First-principles data

WZ aluminum arsenide
functional: PBEsol0
theoretical E_g (direct): 3.262 eV
experiment: AlAs (zinc blende, F-43m): smallest direct gap = 2.9 eV (photoresponse of surface barrier contact)

ordered In₀.₅Al₀.₅P₀.₅As₀.₅ (space group No. 160)
functional: PBE0@PBE
theoretical E_g (direct): 2.148 eV